DFT results

| crystal | symmetry | system | theory | remark | maximum zone-center phonon frequency (no LO-TO splitting) [cm⁻¹] | measured |
|---|---|---|---|---|---|---|
| SiGe | P21 | -3% uniaxial strain parallel to [100] | r2SCAN | without LO-TO splitting | 485 | Si0.5Ge0.5 (diamond-type random alloy, Fd-3m): highest zone-centre phonon 490 cm⁻¹ (film, 300 K, Raman scattering) |